## ZnO in I4/m, (100) face, d_slab = 8.2 Å
SevenNet-l3i5 (machine-learned potential) results
surface formation energy: 0.53 J m⁻²

## ordered BaIn₂.₅Ga₁.₅ in P-4m2, neutral Ga self-interstitial (Gaᵢ), supercell size: 30 atoms, reference: pure elements
PET-OMAD-S (machine-learned potential) results
E_f: 1.21 eV

## La₄Zn₃Ga in R-3m, (11-20) face, d_slab = 13.1 Å
GAM results
D(E) averaged from about 0.2 eV below to about 0.2 eV above EF: 1.223 states/eV per atom

## Ti₂Co₃Si in P6₃/mmc, (10-10) face, d_slab = 8.3 Å
SOGGA results
D(E) averaged from about 0.2 eV below to about 0.2 eV above EF: 1.169 states/eV per atom

## SrGeBr₄ in C2, Ga-for-Ge substitution (Ga_Ge), site fraction 1/6
r²SCAN+rVV10 results
a: 12.39 angstrom
unit-cell edge length b: 4.479 angstrom
cell parameter along the c axis: 7.377 angstrom
mean distance between the dopant and its 6 nearest neighbours: 2.898 angstrom
volume change per atom: -0.188 %

## LuVO₄, (001) slab, thickness ≈ 8 Å, indices referred to the ordered cell, Se substituted for the outermost O
HSE results
calculated band gap: 0.00 eV

## SiAsS, neutral missing As atom (v_As) in a sheet, 36-atom supercell
r²SCAN results
total spin magnetic moment of the cell: 1 μ_B
largest atomic spin magnetic moment: 0.085 μ_B

## A15 Cr₃Si
r²SCAN+rVV10 results
V/N: 11.2 Å^3/atom
experiment: volume = 11.81 Å³/atom (diffraction)